Simulation summary

| formula | space group | system | functional | remark | result | experiment |
|---|---|---|---|---|---|---|
| VAu | P4/mmm, #123 | uniaxially strained by -1.5% along [001] | rSCAN | - | calculated band-gap energy 0.00 eV | - |
| Fr<sub>2</sub>CuCl<sub>5</sub> | P4/mmm, #123 | - | DFT (PBEsol) | - | volume per atom 32.5 Å³/atom | - |
| C<sub>17</sub>H<sub>15</sub>NO<sub>4</sub> | P1, #1 | ε<sub>biax</sub> = -2% in the (001) plane | PET-MAD-S 1.6+D3(BJ) (machine-learned potential) | - | strain energy 0.200 meV/atom; average in-plane stress (tensile positive) -0.213 GPa | - |
| MgScPt<sub>2</sub>Ga<sub>2</sub> | P-3m1, #164 | - | HSEsol | - | calculated band-gap energy 0.00 eV | - |
| Cu<sub>5</sub>Al<sub>6</sub> | Immm, #71 | - | PET-OMat-S (machine-learned potential) | - | volume per atom 14.0 Å³/atom | - |
| ZrOsCoGa | F-43m, #216 | - | DFT (PBEsol) | - | bulk modulus B<sub>0</sub> 211 GPa | - |
| BaTaO3 | Pm-3m | - | DFT (r2SCAN) | - | density of states N(E) averaged over approximately E<sub>F</sub> ± 0.4 eV 0.238 states/eV per atom | - |
| TaWMo<sub>2</sub>C<sub>4</sub> | P3m1, #156 | at 4.5 gigapascals | DFT (r2SCAN) | - | density of states N(E) averaged over approximately E<sub>F</sub> ± 0.2 eV 0.321 states/eV per atom | - |
| CaV<sub>2</sub>O<sub>6</sub> | C2/m, #12 | - | DFT (PBEsol) | - | volume per atom 12.1 Å³/atom | - |
| PbSnTeSe | Pmm2 | -1% uniaxial strain along [100] | vdW-DF | - | calculated band-gap energy 0.17 eV | - |
| AuVS<sub>2</sub> | R-3m, #166 | at 5 gigapascals | AM05 | - | density of states N(E) averaged over approximately E<sub>F</sub> ± 0.2 eV 0.466 states/eV per atom; avg. Fermi velocity v<sub>F</sub> 3.658 10⁵ m/s | - |
| NpS<sub>2</sub> | P4/nmm, #129 | - | DFT (PBEsol) | - | density of states N(E) averaged over approximately E<sub>F</sub> ± 0.2 eV 1.875 states/eV per atom; spin polarization near the Fermi level 84.75 %; maximum local spin moment 3.255 Bohr magnetons | - |
| MnCo<sub>2</sub>B<sub>4</sub> | Immm, #71 | moments alternating up-down-up-down | DFT (r2SCAN) | - | total magnetic moment per atom 0.00 Bohr magnetons per atom | - |
| Ga<sub>3</sub>BP<sub>4</sub> | I-42m, #121 | - | MVS | - | harmonic average of the effective mass of holes over crystal directions 0.279 m0 | - |
| C<sub>12</sub>H<sub>4</sub>Br<sub>4</sub>O<sub>2</sub> | P2<sub>1</sub>/c, #14 | at 6 gigapascals | r²SCAN0 | - | calculated minimum vertical band gap 2.133 eV | - |
| MnGe<sub>2</sub>SeTe<sub>2</sub> | I4/mmm, #139 | - | DFT (PBEsol) | not the ground state | G<sub>Hill</sub> 38.82 GPa; Young's modulus (Voigt–Reuss–Hill average) 94.79 GPa; C<sub>11</sub> 105.5 GPa; C<sub>12</sub> 52.13 GPa; C<sub>13</sub> 7.52 GPa; C<sub>33</sub> 164.9 GPa | - |
| Sr<sub>2</sub>Pt<sub>3</sub>LiSb<sub>4</sub> | P-4m2, #115 | - | DFT (PBEsol) | - | volume per atom 23.1 Å³/atom | - |
| D019 Fe<sub>3</sub>Ga | - | ε<sub>biax</sub> = +1.5% in the (0001) plane | DFT (PBEsol) | - | average in-plane stress (tensile positive) 5.165 GPa | - |
| Co<sub>3</sub>Cu<sub>2</sub>AgSb<sub>6</sub> | R-3, #148 | - | hybrid DFT (HSE06) | - | calculated band-gap energy 0.00 eV | - |
| XeN<sub>2</sub>O<sub>4</sub>F<sub>2</sub> | P-1, #2 | - | r²SCAN+D3(BJ) | - | volume per atom 15.8 Å³/atom | - |
| LiNbTe<sub>2</sub> | P6<sub>3</sub>/mmc, #194 | - | mTASK | - | harmonic average of the effective mass of holes over crystal directions 0.762 m0 | - |
| anti-La2O3-type Mg<sub>3</sub>N<sub>2</sub> | - | - | DFT (r2SCAN) | - | volume per atom 11.4 Å³/atom | - |
| LiSc2BiO6 | R3 | -2.25% biaxial strain in the (0001) plane, other dimensions held | hybrid DFT (HSE06) | - | calculated minimum vertical band gap 4.223 eV; average in-plane stress (tensile positive) -8.535 GPa | - |
| Sr<sub>2</sub>NiAu | P6<sub>3</sub>/mmc, #194 | - | DFT (r2SCAN) | - | E<sub>form</sub> -0.35 eV atom⁻¹ | - |
| Xe | Im-3m, #229 | - | DD-r²SCANH | - | calculated band-gap energy 10.09 eV | Xe (Fm-3m): band gap 9.28 eV (experimental value quoted from Haensel et al.) |
| CrIr<sub>7</sub> | Fm-3m, #225 | ε<sub>biax</sub> = -1.5% in the (111) plane | DFT-LDA | - | density of states N(E) averaged over approximately E<sub>F</sub> ± 0.2 eV 0.842 states/eV per atom; spin polarization near the Fermi level 12.59 %; maximum local spin moment 1.068 Bohr magnetons; volumetric magnetocrystalline anisotropy K<sub>mc</sub> (positive for easy axis, negative for easy plane) 0.110 MJ/m³; local orbital moment on the most magnetic species 0.034 Bohr magnetons; strain energy 17.55 meV/atom | - |
| CrB-type ScSi | Cmcm, #63 | at 4 gigapascals | MS1 | - | volume per atom 17.7 Å³/atom | - |
| PdSBr | C2/m, #12 | ε<sub>biax</sub> = -1.5% in the (001) plane | evGW@r²SCAN | - | calculated band-gap energy 2.03 eV | - |
| TiCrAl<sub>6</sub> | P4/mmm, #123 | - | TASK | - | density of states N(E) averaged over approximately E<sub>F</sub> ± 0.2 eV 0.319 states/eV per atom; spin polarization near the Fermi level -30.35 %; maximum local spin moment 3.153 Bohr magnetons | - |
| Co<sub>4</sub>Al<sub>3</sub>Ni | Immm, #71 | - | DFT (r2SCAN) | - | E<sub>form</sub> -0.43 eV atom⁻¹ | - |
| ordered GeSe<sub>0.25</sub>Te<sub>0.75</sub> | Pmc2<sub>1</sub>, #26 | - | r²SCAN+rVV10 | - | electron effective mass m* 0.20 m0 | - |
| CaZrO<sub>3</sub> | Cmcm, #63 | - | AM05 | - | calculated band-gap energy 3.56 eV | - |